Calculated properties

## tetragonal Al4SbPBi2 (I-4)
DFT (PBEsol) results
remark: without LO-TO splitting
highest Γ-point phonon frequency: 385 cm⁻¹

## tetragonal YLuH4 (P4/mmm), 1 + 1 superlattice
WC results
DOS within ~0.4 eV of E_F: 0.212 states/eV per atom

## monoclinic In2AlGaS4 (Cm), +0.5% biaxial strain in the (010) plane
DFT (r2SCAN) results
length of lattice vector a: 11.04 Å
unit cell dimension b: 6.863 Å
c-axis lattice parameter: 6.139 Å
mass per unit volume: 3.898 g/cm^3
avg. NN distance r_NN: 2.400 Å
shortest bond length from S to its first coordination sphere: 2.228 Å

## trigonal SnPb2SSe2 (P-3m1)
DFT (PBEsol) results
ΔE_f: -0.51 eV atom⁻¹

## rutile-type ZrO2, at 2 GPa
rigid-ion Morse (force field) results
remark: without LO-TO splitting
highest Γ-point phonon frequency: 942 cm⁻¹
measured: ZrO2 (monoclinic, P21/c) at ambient pressure: highest zone-centre phonon = 753 cm⁻¹ (powder, Raman spectroscopy)

## Ba2Bi3 (Immm), +1% biaxial strain in the (001) plane
DFT (PBEsol) results
atomic volume: 38.1 Å³ per atom
measured: unstrained Ba2Bi3 (Immm): volume = 38.43 Å³/atom (293 K, diffraction)

## tetragonal Rh5Cu (P4/mmm)
DFT (PBEsol) results
lowest Γ-point phonon frequency excluding acoustic modes (imaginary reported as negative): 93.97 cm⁻¹

## tetragonal TiGeO4 (I-4m2), -1.2% biaxial strain in the (001) plane
DFT (PBEsol) results
length of lattice vector a: 3.657 Å
c-axis lattice parameter: 9.826 Å
mass per unit volume: 4.662 g/cm^3
avg. NN distance r_NN: 1.894 Å
shortest bond length from Ti to its first coordination sphere: 1.908 Å
longest Ti bond length in the first coordination shell: 2.020 Å

## Mg2NbN3 (Cmcm)
hybrid DFT (HSE06) results
remark: doubtful: it includes the strain energy of another functional's geometry
ΔE_f: -1.09 eV atom⁻¹

## tetragonal Hf2Si (I4/mcm)
DFT (LDA) results
DOS within ~0.2 eV of E_F: 0.415 states/eV per atom

## tetragonal Cu4TiS4 (I-42m)
r2SCAN+SOC results
ΔE_f: -0.75 eV atom⁻¹

## Ca2AgAs (Fm-3m)
MACE-MPA-0 (machine-learned potential) results
speed of sound (longitudinal, polycrystalline): 3.684 km/s
transverse elastic wave velocity in the polycrystal: 1.917 km/s
Debye temperature from elastic constants: 220.6 K